Simulation summary

CoPtGeSi (001) [P2<sub>1</sub>], 11.0 Å thick film
functional: LDA
density of states N(E) averaged over approximately E<sub>F</sub> ± 0.2 eV: 0.431 states/eV per atom

YGa<sub>3</sub> (0001) [P6<sub>3</sub>/mmc], 4.5 Å thick film
functional: PBEsol
remark: doubtful
density of states N(E) averaged over approximately E<sub>F</sub> ± 0.2 eV: 0.367 states/eV per atom

iron (110) [Fm-3m], 7.2 Å thick film
functional: PBE
remark: doubtful
density of states N(E) averaged over approximately E<sub>F</sub> ± 0.2 eV: 1.910 states/eV per atom

Si3CGe2 [P3m1], (11-20) surface, 5.5 Å film
functional: PBEsol
density of states N(E) averaged over approximately E<sub>F</sub> ± 0.2 eV: 0.409 states/eV per atom

LaGa2 [P6/mmm]
functional: LDA
density of states N(E) averaged over approximately E<sub>F</sub> ± 0.2 eV: 0.559 states/eV per atom
average band velocity magnitude at E<sub>F</sub>: 4.616 10⁵ m/s

ScAuGe [P4/nmm], (100) surface, 11.9 Å film
functional: PBE
density of states N(E) averaged over approximately E<sub>F</sub> ± 0.2 eV: 0.535 states/eV per atom

Mn<sub>3</sub>Sn [P6<sub>3</sub>/mmc]
functional: PBEsol
density of states N(E) averaged over approximately E<sub>F</sub> ± 0.2 eV: 0.982 states/eV per atom
spin polarisation in the vicinity of the Fermi level: 18.91 %
maximum local spin moment: 1.646 μ_B
experimental value: ordered moment 3 μB (for Mn, by neutron diffraction)

Pt<sub>2</sub>GeSi (100) [Pmn2<sub>1</sub>], 7.3 Å thick film
functional: PBE
density of states N(E) averaged over approximately E<sub>F</sub> ± 0.2 eV: 0.397 states/eV per atom

V<sub>2</sub>WTi (110) [Fm-3m], 4.3 Å thick film
functional: PBEsol
density of states N(E) averaged over approximately E<sub>F</sub> ± 0.2 eV: 1.666 states/eV per atom

NaPtInPb [F-43m], (110) surface, 9.7 Å film
functional: PBE
density of states N(E) averaged over approximately E<sub>F</sub> ± 0.2 eV: 0.318 states/eV per atom

WCrGe<sub>2</sub>Si<sub>2</sub> (010) [Amm2], 6.9 Å thick film
functional: r2SCAN
remark: doubtful
density of states N(E) averaged over approximately E<sub>F</sub> ± 0.2 eV: 0.768 states/eV per atom

AlCu (100) [C2/m], 4.3 Å thick film
functional: LDA
density of states N(E) averaged over approximately E<sub>F</sub> ± 0.2 eV: 0.251 states/eV per atom